Simulation summary

HSE06 hybrid DFT gives Cu3NbSe3S (R3m) a calculated largest gap near E_F of 2.220 eV and a calculated HOMO-LUMO energy gap ΔE_HL of 2.220 eV.

r2SCAN meta-GGA predicts that Au substituting for Pd in Na2PdC2 (P-3m1) (1 in 6) has a calculated largest gap near E_F of 0.756 eV and a calculated HOMO-LUMO energy gap ΔE_HL of 0.000 eV. In the lab, undoped Na2PdC2 (P-3m1) shows a smallest direct gap of 2.09 eV (powder, diffuse reflectance).

DFT (PBE) gives a neutral S antisite on the Te site (S_Te) in Pb2STe (R-3m, No. 166) (28-atom cell) a calculated largest gap near E_F of 0.746 eV and a calculated HOMO-LUMO energy gap ΔE_HL of 0.746 eV.

PBE0@PBE gives Sn3Ge3N8 (R3, No. 146) a calculated largest gap near E_F of 2.521 eV and a calculated HOMO-LUMO energy gap ΔE_HL of 2.521 eV.